1. CeBi2O4Se [P4/mmm, tetragonal]: DFT-HSE06 computed Eg^dir 1.50 eV
2. LiCuZrTe3 [C2/m, monoclinic]: B3LYP computed Eg^dir 1.43 eV, computed fundamental gap including spin–orbit effects 1.20 eV, crystallographic density Dx 5.27 g/cm³
3. Lu4Hf3O12 [P-1]: DFT-HSE06 computed Eg^dir 6.21 eV, computed fundamental gap including spin–orbit effects 6.18 eV
4. ordered Ga0.75Al0.25P [P-43m, cubic]: DFT-r2SCAN computed Eg^dir 1.94 eV
5. Ti3SnO8 [Cmmm, orthorhombic]: DFT-HSE06 computed Eg^dir 3.42 eV, crystallographic density Dx 5.03 g/cm³
6. chalcopyrite ZnSiP2 [I-42d]: r2SCANh computed Eg^dir 2.03 eV, crystallographic density Dx 3.41 g/cm³, E_hull (compound itself excluded from the hull) -160 meV atom⁻¹; vs observed: smallest direct gap 2.96 eV (chalcopyrite, 298 K, at Gamma), density 3.39 g/cm³ (X-ray)
7. GeAs2Se4 [R-3m, rhombohedral]: HSE06+D3 computed Eg^dir 0.71 eV, crystallographic density Dx 5.93 g/cm³, E_hull (compound itself excluded from the hull) 56 meV atom⁻¹
8. orthorhombic MgGeN2 [Pna21]: r2SCAN+rVV10 computed Eg^dir 3.34 eV; vs observed: MgGeN2 (Pna21): band gap 4.28 eV (film, optical transmittance)
9. GeSe2 [Ibam]: DFT-HSE06 computed Eg^dir 1.96 eV; vs observed: GeSe2 (P21/c): band gap 2.5 eV (crystalline)
10. Tb2H4Se [R-3m]: DFT-HSE06 (remark: 4f levels left out) computed Eg^dir 2.17 eV
11. monoclinic scandium oxyfluoride: DFT-HSE06 computed Eg^dir 6.55 eV
12. V3O7(OH) [P21/m]: r2SCAN+rVV10 computed Eg^dir 2.40 eV